DFT results

Compound; Symmetry; Case; Theory; Mean atomic volume [Å3/atom]; lab value
Ca2LaFeO6; R-3, No. 148; ε_biax = -3.6% in the (0001) plane; PET-OMat-S (machine-learned potential); 13.0; -
In2Ga2PAs3; Pm, No. 6; ε_biax = -2.4% in the (001) plane; PET-OMat-S (machine-learned potential); 24.9; -
Sn3SiO8; R-3, No. 148; ε_biax = +1.5% in the (10-10) plane; PET-OMat-S (machine-learned potential); 10.6; -
thortveitite-type Ca2As2O7; C2/m; -; PET-MAD-S 1.6 (machine-learned potential); 14.4; -
Ge3SiO8; P2, No. 3; -; PET-OMAD-S (machine-learned potential); 8.8; -
KRbSn2O3; R-3m, No. 166; -; LDA; 20.8; -
SnGe; F-43m, No. 216; -; GGA-PBEsol; 29.9; -
cubic perovskite TaAgO3; -; -; GGA-PBEsol; 12.2; TaAgO3 (R3c): volume = 12.10 Å³/atom (diffraction)
Ga2AlN2P; P3m1, No. 156; ε_biax = -1.5% in the (0001) plane; PET-MAD-S 1.6 (machine-learned potential); 13.4; -
Cd2HgF6; Immm, No. 71; ε_biax = -2% in the (100) plane; LDA; 12.7; -
TlSbO2; P4mm; -; PBE+D3(BJ); 18.6; -
Ti; Fm-3m; -; optB88-vdW; 17.0; Ti (P63/mmc): volume = 17.64 Å³/atom (diffraction)